formula, space group, case, functional, remark, result, expt.
HfZrTi2S8, C2/m, -, r²SCAN, -, cell volume per atom 21.6 Å3/atom, -
VNbO₄, Cmmm, +3% (001) biaxial strain, GGA-PBEsol, -, net spin moment 0.29 μ_B/atom, -
ordered GeS₀.₅Se₀.₅, -, two-dimensional crystal, DFT-LDA, -, theoretical minimum direct energy gap 0.994 eV, -
ordered GaP₀.₅As₀.₅, Cm, -, GW (G0W0 from PBE), -, theoretical minimum direct energy gap 1.634 eV, "GaP0.5As0.5 (alloy, F-43m): smallest direct gap = 2.04 eV (polycrystal, 1e+17 carriers per cm³, 300 K, electroreflectance)"
BiVTe₄, P2/m, -3.6% (001) biaxial strain, PET-OMat-S (machine-learned potential), doubtful: it relaxed to a cell whose proportions differ from the given one's by over 8%, cell volume per atom 29.6 Å3/atom, -
MgO, Fm-3m, "+4.5% biaxial strain in the (111) plane, other dimensions held", GGA-PBE, without LO-TO splitting, highest-frequency Γ mode without LO–TO splitting 287 cm^-1, "unstrained MgO (rocksalt, Fm-3m): highest zone-centre phonon = 396.5 cm⁻¹ (single crystal, 295 K, infrared reflectance)"
LuF3, P-3c1, -, MACE-MPA-0 (machine-learned potential), -, cell volume per atom 11.0 Å3/atom, -
Mg₂GeZnO₄, P4mm, -, MACE-MPA-0 (machine-learned potential), -, E_form -1.95 eV atom⁻¹, -
FeCoSeTe, Pmm2, "-2.25% biaxial strain in the (001) plane, other dimensions held", rev-vdW-DF2, -, mean nearest-neighbor separation 2.327 Å; shortest Te nearest-neighbour distance 2.458 Å; longest Te bond length in the first coordination shell 2.464 Å, -
LaScO₃, P6₃/mmc, -, GGA-PBE, -, theoretical bandgap 3.29 eV, LaScO3 (Pnma): band gap = 6.0 eV (onset of optical conductivity)
K₂La₂SiC₃O₁₂, Pm, +1.5% (001) biaxial strain, GGA-PBEsol, -, cell parameter a 6.429 Å; cell length b 5.371 Å; c lattice constant 8.129 Å; density ρ 3.621 g/cm^3; mean nearest-neighbor separation 1.605 Å; shortest C nearest-neighbour distance 1.270 Å, -
AgCu₅Sn₂, Pm, -0.5% (001) biaxial strain, DFT-LDA, -, cell parameter a 4.804 Å; cell length b 4.261 Å; c lattice constant 5.517 Å; density ρ 9.751 g/cm^3; mean nearest-neighbor separation 2.599 Å; shortest Sn nearest-neighbour distance 2.673 Å, -
Mg3ZnO4, P4/mmm, -3% uniaxial strain along [001], rigid-ion Morse (force field), -, strain energy Es 7.436 meV per atom; axial stress under uniaxial loading (tensile positive) -8.921 GPa, -
ordered ZnS₀.₅Se₀.₅, P3m1, "+1% strain along the [0001] axis, no transverse cell relaxation", HSE06@PBE, -, theoretical minimum direct energy gap 2.417 eV, -
TaGeSi, I4mm, +1.5% (001) biaxial strain, GGA-PBEsol, -, theoretical bandgap 0.00 eV, "unstrained TaGeSi (phase not stated): band gap = 0 eV (metallic, no gap)"
Sc3Al2N5, R-3m, -1.5% uniaxial strain along [0001], GGA-PBEsol, -, strain energy Es 3.455 meV per atom; axial stress under uniaxial loading (tensile positive) -7.122 GPa, -
LiF, Fm-3m, -, PET-OMAD-S (machine-learned potential), -, cell volume per atom 8.0 Å3/atom, volume = 8.17 Å³/atom (diffraction)
Sc₃RuIr₂P₃, Amm2, -, r²SCAN, -, cell volume per atom 15.1 Å3/atom, -
ZnTe, F-43m, "+1.5% biaxial strain in the (001) plane, other dimensions held", HSE, -, theoretical minimum direct energy gap 1.791 eV, "unstrained ZnTe (cubic, F-43m): band gap = 2.26 eV (300 K)"
wurtzite CdSe, -, "(0001)-plane biaxial strain: +1.6%, cell clamped out of plane", HSE06@PBE, -, theoretical bandgap 1.38 eV, "unstrained CdSe (hexagonal, P63mc): band gap = 1.7 eV"
GaSc₃O₆, R3, -, SCAN, -, theoretical minimum direct energy gap 4.990 eV, -
ordered Ge₀.₅Si₀.₅O₂, P2₁, -, GGA-PBEsol, -, cell parameter a 4.975 Å; cell length b 5.012 Å; c lattice constant 7.020 Å; density ρ 3.125 g/cm^3; conventional unit cell angle β 90.22 °, -
B₂NP, Cm, +0.75% (001) biaxial strain, GGA-PBEsol, -, conduction-band effective mass 0.46 m_0, -
Al12Sb3PAs8, Cm, +1.5% biaxial strain in the (001) plane, PBE0@PBE, -, theoretical minimum direct energy gap 2.628 eV, -